Task: estimate the PET-OMATPES (a learned potential that was trained on r2SCAN), at its own relaxed structure and not DFT's result for Co2Si in Pnma.
Answer: atomic volume 10.4 Å3/atom
Measurements on it find a volume of 10.89 Å³/atom (diffraction).